Computed values

Calculations on Pt4I5Br3 (space group P1, No. 1) with WC (remark: doubtful: it includes the strain energy of another functional's geometry) yield an energy of formation of -0.31 eV per atom.

With r²SCAN, we obtain for K2GaAlO4 (space group P2/m, No. 10) an energy of formation of -2.24 eV per atom.

Calculations on Sr2SeH2 (space group I4/mmm, No. 139) with DFT-LDA (remark: without LO-TO splitting) yield a top optical phonon of 964 cm⁻¹.

Calculations on Sc3S (space group Cmcm, No. 63) with PET-OMAD-S (machine-learned potential) yield a volume of 19.1 Å³ per atom.

With PET-MAD-S 1.6 (machine-learned potential), we obtain for MgAg2SiSe4 (space group I-4, No. 82) a lowest optical phonon at the zone centre (negative if imaginary) of 23.16 cm⁻¹.

With rev-vdW-DF2, we obtain for Ba2RuAlO6 (space group Fm-3m, No. 225) (strained +1.5% in shear between [110] and [001]) (remark: not the ground state) a density of states within about 0.2 eV of the Fermi level of 0.246 states/eV per atom, a spin polarisation near the Fermi level of 45.37 % and a largest spin moment on one atom of 1.710 μB.

With MACE-MPA-0 (machine-learned potential), we obtain for TiAu3 (space group Pm-3m, No. 221) an energy of formation of -0.12 eV per atom.

Calculations on YAgSn2S4 (space group P2/m, No. 10) with r²SCAN (remark: doubtful) yield a mean electronic relative permittivity of 10.95 and a long-wavelength refractive index (mean over directions) of 3.310.

Calculations on SrCa2SSe2 (space group Immm) (-1.2% biaxial strain in the (001) plane) with DD-RSH-CAM+SOC yield a theoretical smallest direct gap of 4.147 eV.

Experimentally, GdAlO3 (Pnma) has a volume of 10.38 Å³/atom (295 K, diffraction). Calculations on GdAlO3 (space group R-3c) with rigid-ion Morse (force field) yield a volume of 10.7 Å³ per atom.

With WC, we obtain for LaNiSb (space group F-43m, No. 216) a hole mass (harmonic mean over directions) of 0.247 m_e.

Calculations on SrCa2As2 (space group P-3m1, No. 164) with GGA-PBEsol yield a volume of 29.6 Å³ per atom.

With SevenNet-l3i5 (machine-learned potential), we obtain for ScZrIr2 (space group Fm-3m, No. 225) (remark: without LO-TO splitting) a top optical phonon of 194 cm⁻¹.

With GGA-PBEsol, we obtain for Ca2NH (space group P-3m1) (remark: without LO-TO splitting) a top optical phonon of 757 cm⁻¹.

With HSE, we obtain for Al2SeSTe (space group Cc) (on the lattice of Ga2SeSTe) (remark: without LO-TO splitting) a top optical phonon of 458 cm⁻¹.

With PBEsol+D3(BJ), we obtain for MgHgS2 (space group P-4m2, No. 115) (remark: doubtful: it includes the strain energy of another functional's geometry) an energy relative to the R-3m structure of -40.77 meV/atom.

With GGA-PBEsol, we obtain for Hf2SnN MAX phase (space group P6_3/mmc, No. 194) a lowest optical phonon at the zone centre (negative if imaginary) of 53.34 cm⁻¹.

Calculations on BaMgGa3 (space group I-4m2, No. 119) with GGA-PBEsol yield a volume of 23.0 Å³ per atom.

With GGA-PBEsol, we obtain for La3Ti3Al2C2 (space group Fmmm) (remark: doubtful: the cell and its end members may not have kept one structure) an energy of mixing from Ti3AlC and La3AlC in the Pm-3m structure of 242.6 meV/atom.

With SCAN, we obtain for TiCoCuSn (space group F-43m, No. 216) an energy of formation of -0.26 eV per atom.

With LAK, we obtain for Al6As5Sb (space group P3m1, No. 156) (remark: doubtful: it includes the strain energy of another functional's geometry) an energy of formation of -0.48 eV per atom.

With RPA@r²SCAN, we obtain for MoCo3Si4 (space group R3) an energy of formation of -0.28 eV per atom.

With rev-vdW-DF2, we obtain for La4Ag3Zn (space group P4/mmm, No. 123) (at a pressure of 2 GPa) a density of states within about 0.2 eV of the Fermi level of 1.028 states/eV per atom.

Calculations on Pt8Ni2ZnHg (space group I4/mmm, No. 139) with r²SCAN yield a volume of 14.8 Å³ per atom.